Compound & Space group & System & Functional & Remark & Result & observed \\
\hline
MgCdSi$_2$As$_4$ & I$\bar{4}$ & - & DFT (LDA) & - & bulk modulus B$_0$ 70 GPa & - \\
ZnBiAsSe & R3m & - & optB88-vdW & without LO-TO splitting & highest phonon wavenumber at q = 0 (without LO–TO splitting) 218 cm^-1 & - \\
NiPt & R$\bar{3}$m & - & DFT-PBEsol & - & density of states within about 0.2 eV of the Fermi energy 1.477 states/eV per atom; avg. Fermi velocity v$_F$ 3.334 10⁵ m/s; spin polarisation of the electronic states near the Fermi level -63.34 %; maximum local spin moment 0.766 μ_B & Ni0.5Pt0.5 (alloy, Fm-3m): ordered moment = 0.28 μB (for Ni, magnetic diffuse neutron scattering) \\
4H-SnS2 & P63mc & +1.5% shear strain between [1-100] and [11-20] & HSE06+D3 & without LO-TO splitting & highest phonon wavenumber at q = 0 (without LO–TO splitting) 372 cm^-1 & unstrained SnS2 (P-3m1): highest zone-centre phonon = 339 cm⁻¹ (single crystal, room-temperature far-infrared reflectivity) \\